Computed values

| Compound | Space group | Functional | Cell volume per atom [Å³/atom] | experimental value |
|---|---|---|---|---|
| monoclinic Bi2Na3SbS6 | C2/m | r2SCAN meta-GGA | 23.6 | - |
| monoclinic Sc2Tl3SbSe6 | C2/m | r2SCAN+rVV10 | 26.6 | - |
| tetragonal V2Y3N6 | I4/mmm | r2SCAN meta-GGA | 12.2 | - |
| Eu2RhPdGa4 | Amm2 | r2SCAN meta-GGA | 20.1 | - |
| RbPbScBr6 | P-31c | r2SCAN+rVV10 | 36.9 | - |
| monoclinic C3H6S4 | P21/c | r2SCAN+rVV10 | 12.0 | volume = 12.72 Å³/atom (294 K, diffraction) |
| hexagonal Cu9Mn3Ce2As7 | P-6 | r2SCAN meta-GGA | 16.1 | volume = 16.21 Å³/atom (173 K, diffraction) |
| C16H8O10Sc2 | I4122 | r2SCAN+rVV10 | 20.4 | - |
| tetragonal ZnVTi2 | P4/mmm | r2SCAN meta-GGA | 15.7 | - |
| tetragonal CeLaO2Br2 | P4mm | r2SCAN+rVV10 | 20.9 | - |
| monoclinic Ba6TeSe5 | C2/m | r2SCAN+rVV10 | 37.2 | - |
| monoclinic Zn2IrSr2 | C2/m | r2SCAN meta-GGA | 26.2 | - |
| trigonal TiHfSbAs | P-3m1 | r2SCAN meta-GGA | 20.4 | - |
| cubic AuPdHfMg | F-43m | r2SCAN meta-GGA | 17.7 | - |
| RbY(SeO4)2 | P-3 | r2SCAN meta-GGA | 17.8 | - |
| orthorhombic NpRaO3 | Imma | r2SCAN+U | 17.7 | - |